Computed values

When a neutral Si vacancy (site 2 of 2) in ZrTiPt2Si2 (P-4m2) (48-atom cell) is calculated with HSE06, the computed largest energy gap near the Fermi level is 0.673 eV and the computed HOMO-LUMO energy gap ΔEHL is 0.379 eV.
When wurtzite CdTe is calculated with AK13, the computed largest energy gap near the Fermi level is 1.883 eV and the computed HOMO-LUMO energy gap ΔEHL is 1.883 eV. Measurements on CdTe (P63mc) find a band gap of 1.47 eV (film, UV-Vis absorption).
We ran mBEEF on an In_Cu center (site 2 of 3) in gamma-CuMoO4 (1 out of 6) and found that its computed largest energy gap near the Fermi level is 0.832 eV and its computed HOMO-LUMO energy gap ΔEHL is 0.000 eV.
When a F_O center (next to 3 Ga and 1 Ni) in inverse spinel NiGa2O4 (Imma) (1 out of 16) is calculated with r2SCAN+rVV10 (remark: not the ground state; doubtful: the moment doesn't fit the electron count, so bands are partly filled on this k-mesh), the computed largest energy gap near the Fermi level is 1.026 eV and the computed HOMO-LUMO energy gap ΔEHL is 0.000 eV. Experimentally, NiGa2O4 (alloy, Fd-3m) has a band gap of 3.8 eV (film, spectroscopic ellipsometry).
We ran HSE06 on Zn4S2SeTe (P3m1) and found that its computed largest energy gap near the Fermi level is 1.263 eV and its computed HOMO-LUMO energy gap ΔEHL is 1.263 eV.
When a P_S center (next to 3 Ba and 3 Pb) in BaPb2S3 (P-3m1) (P doping level: 16.7%) is calculated with HSE06 (remark: doubtful: the moment doesn't fit the electron count, so bands are partly filled on this k-mesh), the computed largest energy gap near the Fermi level is 1.014 eV, the computed HOMO-LUMO energy gap ΔEHL is 0.000 eV, the net spin magnetisation per cell is 0.556 μB and the largest local spin magnetic moment μ_spin is 0.117 μB.
When a Cl_S center (site 1 of 3) in K2Sn2S5 (C2/c) (1 out of 20) is calculated with HSE03 (remark: doubtful: the moment doesn't fit the electron count, so bands are partly filled on this k-mesh), the computed largest energy gap near the Fermi level is 1.465 eV, the computed HOMO-LUMO energy gap ΔEHL is 0.000 eV, the net spin magnetisation per cell is 0.506 μB and the largest local spin magnetic moment μ_spin is 0.061 μB. In the lab, undoped K2Sn2S5 (monoclinic, C2/c) shows a band gap of 2.36 eV.
When a Ba_K center (next to 3 As, 6 K and 1 P) in K4ZnAsP (R3m) (1 out of 16) is calculated with PBEsol, the computed largest energy gap near the Fermi level is 0.851 eV and the computed HOMO-LUMO energy gap ΔEHL is 0.000 eV.
We ran DSH on a H_O center in scheelite-type HfGeO4 (1 out of 16) and found that its computed largest energy gap near the Fermi level is 3.440 eV, its computed HOMO-LUMO energy gap ΔEHL is 2.282 eV, its net spin magnetisation per cell is 1 μB and its largest local spin magnetic moment μ_spin is 0.340 μB.
We ran mTASK on a Sb_P center in ZnFePO5 (P-1) (1 out of 4) (remark: doubtful) and found that its computed largest energy gap near the Fermi level is 2.323 eV.
When N substituting for O (site 6 of 7) in PbZr3O7 (P21/m) (1 in 28) is calculated with r²SCAN, the computed largest energy gap near the Fermi level is 3.275 eV and the computed HOMO-LUMO energy gap ΔEHL is 0.000 eV.
When a neutral In_Al center (site 3 of 3) in InGa4Al3Se8 (P3m1) (calculated in a cell of 64 atoms) is calculated with DD-RSH-CAM, the computed largest energy gap near the Fermi level is 2.210 eV and the computed HOMO-LUMO energy gap ΔEHL is 2.210 eV.
We ran LDA on a B_Te center in TeO3 (R-3c) (1 out of 8) (remark: doubtful) and found that its computed largest energy gap near the Fermi level is 0.398 eV. In the lab, undoped TeO3 (VF3-type rhombohedral (phase I, beta-TeO3), R-3c) shows a band gap of 3.25 eV (powder).
We ran HSE06@PBE on a neutral O vacancy (site 1 of 3) in theta-Al2O3 (C2/m) (30-atom cell) and found that its computed largest energy gap near the Fermi level is 4.778 eV and its computed HOMO-LUMO energy gap ΔEHL is 4.778 eV. Measurements on undoped Al2O3 (θ, C2/m) find a band gap of 7.4 eV.
When Sn5Ge3Si4 (P3m1) is calculated with HSE06, the computed largest energy gap near the Fermi level is 0.237 eV and the computed HOMO-LUMO energy gap ΔEHL is 0.237 eV.
We ran OFR2 on a C_N center (next to 4 Sc) in ordered Sc0.5Al0.5N (R3m) (1 out of 16) and found that its computed largest energy gap near the Fermi level is 2.015 eV and its computed HOMO-LUMO energy gap ΔEHL is 0.000 eV.
We ran TASK on B5N4P (I-4m2) and found that its computed largest energy gap near the Fermi level is 0.777 eV and its computed HOMO-LUMO energy gap ΔEHL is 0.777 eV.
When a neutral P_i center in InAl3PAs3 (Pm) (calculated in a cell of 32 atoms) is calculated with HSE06, the computed largest energy gap near the Fermi level is 0.486 eV and the computed HOMO-LUMO energy gap ΔEHL is 0.000 eV.
When a F_O center in cubic CdO2 (Pa-3) (1 out of 16) is calculated with r²SCAN, the computed largest energy gap near the Fermi level is 1.966 eV and the computed HOMO-LUMO energy gap ΔEHL is 0.000 eV.
We ran r2SCAN+rVV10 on a neutral B_N center in r-BN (calculated in a cell of 64 atoms) and found that its computed largest energy gap near the Fermi level is 2.264 eV and its computed HOMO-LUMO energy gap ΔEHL is 1.471 eV. Measurements on undoped BN (3-layer polytype, R3m) find an optical gap of 5.95 eV (8 K, micro-photoluminescence).
When a neutral Al vacancy (site 1 of 2) in LaFeAl2O6 (R3) (40-atom cell) is calculated with optB88-vdW (remark: not the ground state; doubtful: the moment doesn't fit the electron count, so bands are partly filled on this k-mesh), the computed largest energy gap near the Fermi level is 0.236 eV and the computed HOMO-LUMO energy gap ΔEHL is 0.000 eV.
When a Co_Al center (site 1 of 3) in Cu3GaAl2Se6 (C2) (1 out of 8) is calculated with HISS, the computed largest energy gap near the Fermi level is 2.247 eV, the computed HOMO-LUMO energy gap ΔEHL is 0.000 eV, the net spin magnetisation per cell is 2 μB and the largest local spin magnetic moment μ_spin is 2.584 μB.
We ran HSE06 on KSb2Se4 (P-1) and found that its computed largest energy gap near the Fermi level is 1.496 eV and its computed HOMO-LUMO energy gap ΔEHL is 1.496 eV.
When open-framework Si (Si24) (Cmcm) is calculated with HSE12, the computed largest energy gap near the Fermi level is 1.286 eV and the computed HOMO-LUMO energy gap ΔEHL is 1.286 eV. In the lab, it shows a band gap of 1.35 eV (Si24, quasi-direct).